{"formula": "TiScO3", "sg": "R3c, #161", "xc": "MACE-MPA-0 (machine-learned potential)", "bulk modulus B [GPa]": 184}
{"formula": "MnBN2", "sg": "P-3m1", "case": "at 8 GPa", "xc": "rev-vdW-DF2", "remark": "doubtful", "net spin moment [μB per atom]": 0.08}
{"formula": "Ca2NCl", "sg": "R-3m", "case": "-3% uniaxial strain along [0001]", "xc": "DFT-PBEsol", "strain-induced change in total energy [meV per atom]": 5.349, "longitudinal stress in uniaxial tension (+) or compression (−) [GPa]": -3.071}
{"formula": "ordered W0.5Mo0.5", "sg": "P2/m, #10", "xc": "DFT-PBEsol", "a [Å]": 2.723, "cell length b [Å]": 4.445, "cell length c [Å]": 7.703, "ρ_calc [g/cc]": 14.95, "average nearest-neighbor distance [Å]": 2.718, "lattice angle β of the conventional cell [deg]": 90.08}
{"formula": "CdHgBr4", "case": "sheet, +3.2% uniaxial strain in its plane, at right angles to a shortest lattice vector", "xc": "DFT-r2SCAN", "IP [eV]": 7.44}
{"formula": "alpha-LiAlO2", "sg": "R-3m", "case": "+2.4% uniaxial strain along [1-100]", "xc": "DFT-PBE", "strain-induced change in total energy [meV per atom]": 4.900, "longitudinal stress in uniaxial tension (+) or compression (−) [GPa]": 7.725}
{"formula": "titania", "sg": "P3_121, #152", "observed": "TiO2 (P42/mnm): volume 10.38 Å³/atom (diffraction)", "xc": "DFT-PBE", "cell volume per atom [A^3/atom]": 20.2}
{"formula": "ordered Sn0.5Ge0.25Si0.25", "sg": "P2_1/m, #11", "xc": "DFT-PBEsol", "ΔEf [eV/atom]": 0.07}
{"formula": "Ge4SnC3", "sg": "P3m1, #156", "xc": "rev-vdW-DF2", "near-Fermi-level density of states (DOS, window half-width ≈ 0.2 eV) [states/eV per atom]": 0.225}
{"formula": "ordered Si0.125Ge0.875", "sg": "Cm, #8", "case": "under 1 GPa", "xc": "DFT-PBE", "near-Fermi-level density of states (DOS, window half-width ≈ 0.2 eV) [states/eV per atom]": 0.023}
{"formula": "ScBi2GaO6", "sg": "R-3, #148", "xc": "MACE-MPA-0 (machine-learned potential)", "ΔEf [eV/atom]": -2.06}
{"formula": "Ta6WC7", "sg": "C2/m", "xc": "DFT-PBEsol", "ΔEf [eV/atom]": -0.55}
{"formula": "HfTi2VS8", "sg": "P2/m, #10", "xc": "DFT-PBEsol", "cell volume per atom [A^3/atom]": 18.3}
{"formula": "ordered Ba0.5Sr0.5TiO3", "sg": "Pm, #6", "xc": "BLYP", "hole eff. mass (directional harmonic avg.) [m₀]": 1.528}
{"formula": "IrCoSi2", "sg": "Pmc2_1, #26", "xc": "PET-OMat-S (machine-learned potential)", "bulk modulus B [GPa]": 201}
{"formula": "AlGa2P3", "sg": "Imm2, #44", "case": "under 8 GPa", "xc": "HSE06@PBE", "theoretical Eg (direct) [eV]": 2.587}
{"formula": "ordered InAs0.5Sb0.5", "sg": "P3m1, #156", "xc": "DFT-r2SCAN", "lowest zone-center optical phonon frequency (negative if imaginary) [cm-1]": 35.53}
{"formula": "Cu15Al4", "sg": "P4/mmm, #123", "case": "(001)-plane biaxial strain: +3%", "xc": "DFT-r2SCAN", "remark": "doubtful", "strain-induced change in total energy [meV per atom]": 8.347}
{"formula": "FeCoPtNi", "sg": "Pmm2", "xc": "DFT-PBE", "near-Fermi-level density of states (DOS, window half-width ≈ 0.2 eV) [states/eV per atom]": 0.993, "average band velocity magnitude at EF [10⁵ m/s]": 2.833, "spin polarization near the Fermi level [%]": -60.82, "highest spin magnetic moment among all atomic sites [Bohr magnetons]": 2.753}
{"formula": "Ba2SrHf3O9", "sg": "Cmmm", "xc": "DFT-PBEsol", "cell volume per atom [A^3/atom]": 14.1}
{"formula": "Ag2CuAl2", "sg": "Immm, #71", "case": "(001)-plane biaxial strain: -1%", "xc": "DFT-PBE", "near-Fermi-level density of states (DOS, window half-width ≈ 0.2 eV) [states/eV per atom]": 0.294, "strain-induced change in total energy [meV per atom]": 1.816, "mean in-plane stress (negative in compression) [GPa]": -1.672}
{"formula": "AgBi2", "sg": "Cmcm, #63", "xc": "DFT-PBEsol", "remark": "doubtful", "density of states at the Fermi energy [states/eV per atom]": 0.432}
{"formula": "orthorhombic TiNiSi", "sg": "Pnma", "case": "+3% uniaxial strain along [010]", "xc": "BLYP", "near-Fermi-level density of states (DOS, window half-width ≈ 0.4 eV) [states/eV per atom]": 0.605}
{"formula": "Co5Cu", "sg": "P-62m", "case": "+3.6% uniaxial strain along [1-100], other dimensions held", "xc": "DFT-PBEsol", "average nearest-neighbor distance [Å]": 2.463, "minimum first-shell coordination distance d_min of Cu [Å]": 2.477, "longest Cu–X distance (X = first-shell neighbor) [Å]": 2.548}
{"formula": "α-tantalum hemicarbide", "xc": "PET-MAD-S 1.6 (machine-learned potential)", "lowest zone-center optical phonon frequency (negative if imaginary) [cm-1]": 109.5}
{"formula": "NaGaSeTe", "sg": "P6_3mc, #186", "xc": "optB88-vdW", "remark": "doubtful: it includes the strain energy of another functional's geometry", "ΔEf [eV/atom]": -0.23}
{"formula": "ordered Cs0.5Rb0.5Cl", "sg": "P-3m1, #164", "xc": "DFT-PBEsol", "remark": "without LO-TO splitting", "highest optical phonon frequency at Γ [cm-1]": 144}
{"formula": "KWN2F", "sg": "P4/mmm, #123", "xc": "PET-MAD-S 1.6 (machine-learned potential)", "lowest zone-center optical phonon frequency (negative if imaginary) [cm-1]": -487.8}
{"formula": "ordered Ge0.8Sn0.2S0.6Te0.4", "sg": "I4mm, #107", "xc": "DFT-PBE", "theoretical Eg (direct) [eV]": 0.359}
{"formula": "Mg2AsBr", "sg": "R3m, #160", "xc": "PET-OMat-S (machine-learned potential)", "cell volume per atom [A^3/atom]": 29.9}
{"formula": "Al2NP", "sg": "P3m1", "case": "-2.4% uniaxial strain along [1-100]", "xc": "PW91", "cell volume per atom [A^3/atom]": 15.3}
{"formula": "ordered Zr0.25Ti0.75Si", "sg": "Pmm2, #25", "xc": "WC", "near-Fermi-level density of states (DOS, window half-width ≈ 0.2 eV) [states/eV per atom]": 0.493}